First-principles data

r2SCAN predicts that BaSiF in R-3m, #166 has a formation energy of -2.24 eV atom⁻¹.
PET-OMAD-S (machine-learned potential) predicts that GaB2As2Sb in I-4m2, #119 has a formation energy of 0.13 eV atom⁻¹.
r2SCAN gives LaScIn2N4 in Cmmm, #65 a formation energy of -0.78 eV atom⁻¹.
r2SCAN predicts that Pd3FeCu2 in P4/mmm has a formation energy of -0.16 eV atom⁻¹.
HSE06 gives Ag2Cu3 in R-3m, #166 (remark: doubtful: it includes the strain energy of another functional's geometry) a formation energy of 0.17 eV atom⁻¹.
HSE06+D3(BJ) gives Sn3SSe3Te2 in P3m1 a formation energy of -0.33 eV atom⁻¹.
LDA predicts that In5GaAs2Sb4 in Cm, #8 (remark: doubtful: it includes the strain energy of another functional's geometry) has a formation energy of -0.10 eV atom⁻¹.
MS-B86bl predicts that Ta3Ga in Pm-3n, #223 has a formation energy of -0.12 eV atom⁻¹.
r2SCAN predicts that CsRbLi2TiSe4 in P2, #3 has a formation energy of -1.50 eV atom⁻¹.
rSCAN predicts that La2PdAl6 in P-3m1, #164 (remark: doubtful: it includes the strain energy of another functional's geometry) has a formation energy of -0.57 eV atom⁻¹.
LDA predicts that zircon-type lutetium(III) phosphate has a formation energy of -3.32 eV atom⁻¹. As measured, it has a formation enthalpy of -1956 kJ/mol (powder, 298.15 K, oxide-melt solution calorimetry).
LDA predicts that Cu2VS4 in P-42m, #111 has a formation energy of -0.58 eV atom⁻¹.
r2SCAN+D3(BJ)-ATM gives BeHg3S4 in I-42m, #121 a formation energy of -0.50 eV atom⁻¹.
AM05 gives Ti2AgAl3 in Cmmm (remark: doubtful: it includes the strain energy of another functional's geometry) a formation energy of -0.35 eV atom⁻¹.
PBEsol predicts that V3Mn6ZnCd2 in Cmmm, #65 (remark: doubtful) has a formation energy of 0.06 eV atom⁻¹.
PBEsol predicts that RbLuSe2 in R-3m, #166 has a formation energy of -1.68 eV atom⁻¹.
PBEsol predicts that Ba4Sn2SeS7 in P1, #1 has a formation energy of -1.46 eV atom⁻¹.
r2SCAN predicts that CsCuTe in P63/mmc has a formation energy of -0.70 eV atom⁻¹.
MACE-MPA-0 (machine-learned potential) predicts that ZnHfO3 in R3c, #161 (remark: doubtful) has a formation energy of -2.80 eV atom⁻¹.
HSE06 gives Ba2TiTaO6 in Fm-3m, #225 (remark: doubtful: it includes the strain energy of another functional's geometry) a formation energy of -3.17 eV atom⁻¹.
r2SCAN+rVV10 gives YIn3O6 in R3 a formation energy of -2.38 eV atom⁻¹.
revTPSS predicts that CaAlNbIr2 in I-4m2, #119 has a formation energy of -0.49 eV atom⁻¹.
SCAN predicts that Sc2PtPd in P4/mmm, #123 has a formation energy of -1.26 eV atom⁻¹.
GAM predicts that LaLuY2O6 in Pm, #6 has a formation energy of -3.04 eV atom⁻¹.
r2SCAN predicts that NbTiGeSi3 in C2, #5 has a formation energy of -0.48 eV atom⁻¹.
r2SCAN predicts that ZrCuIn5 in P4/mmm, #123 has a formation energy of -0.14 eV atom⁻¹.
PET-OMAD-S+D3(BJ) (machine-learned potential) gives AlBrI2 in P-1, #2 a formation energy of -1.06 eV atom⁻¹.
PET-MAD-S 1.6 (machine-learned potential) gives OsRuAs4 in P2/m, #10 a formation energy of -0.36 eV atom⁻¹.
HSE06 gives YMnPb in P63/mmc a formation energy of -0.36 eV atom⁻¹.
r2SCAN gives BaZn2GeSi in I4mm, #107 a formation energy of -0.39 eV atom⁻¹.
r2SCAN+rVV10 predicts that NbRh2 in Cmcm, #63 has a formation energy of -0.45 eV atom⁻¹.
RPA@r2SCAN gives MoAl2 in P4/mmm, #123 a formation energy of -0.09 eV atom⁻¹.